Calculated properties

formula; symmetry; case; method; average volume per atom [A^3/atom]; expt.
CaZn2Si2; P4/nmm, no. 129; -; PET-OMAD-S (machine-learned potential); 17.6; -
Li4SrSe2Br2; P4/mmm; -; PBE; 26.1; -
GdNiIrGe2; P4/nmm, no. 129; -; PBE+U; 17.6; -
zinc-blende AlAs; F-43m; -; PBE+D3(BJ); 22.8; volume 22.67 Å³/atom (diffraction)
HfZr2SiO8; Pm, no. 6; -; r2SCAN; 11.5; -
MgZnO2; Cm; -2.4% uniaxial strain along [010]; PBEsol; 11.8; -
MnFeNi2; Pmm2; -3.6% uniaxial strain along [100]; MACE-MPA-0 (machine-learned potential); 11.3; -
AlIn3SbN3; R3m, no. 160; -; PBE+D3; 18.5; -